{"formula": "AuSnP", "sg": "C2", "xc": "WC", "remark": "doubtful: it includes the strain energy of another functional's geometry", "E_f [eV/atom]": -0.12}
{"formula": "monoclinic IrPt₅", "sg": "C2/m", "xc": "hybrid DFT (HSE06)", "near-Fermi-level density of states (DOS, window half-width ≈ 0.2 eV) [states/eV per atom]": 1.000}
{"formula": "tetragonal Ni₂FeGaN", "sg": "P4/mmm", "xc": "DFT (r2SCAN)", "bulk modulus B [GPa]": 199}
{"formula": "hexagonal WS₂", "sg": "P6̄m2", "case": "-0.75% biaxial strain in the (0001) plane", "xc": "GFN1-xTB (tight binding)", "remark": "doubtful: it relaxed to a cell whose proportions differ from the given one's by over 8%", "atomic volume [Å³/atom]": 17.3, "observed": "unstrained WS2 (R3m): volume = 17.74 Å³/atom (diffraction)"}
{"formula": "hexagonal Sc₃Pd₂Zn₃Ga", "sg": "P6̄", "xc": "PBEsol+D3(BJ)-ATM", "remark": "doubtful", "near-Fermi-level density of states (DOS, window half-width ≈ 0.2 eV) [states/eV per atom]": 0.609}
{"formula": "CaSbO3", "sg": "R-3", "case": "+1.5% shear strain between [11-20] and [0001]", "xc": "PBE0", "calculated direct band gap [eV]": 3.784, "median optical transition energy E_med [eV]": 8.471}
{"formula": "Pd6AuCu2Sn3", "sg": "Pmmm", "xc": "BEEF-vdW", "atomic volume [Å³/atom]": 16.8}
{"formula": "rhombohedral Fe₂NiB₃", "sg": "R32", "case": "on the lattice of Fe2RuB3", "xc": "DFT (r2SCAN)", "net magnetization [μB/atom]": 0.44}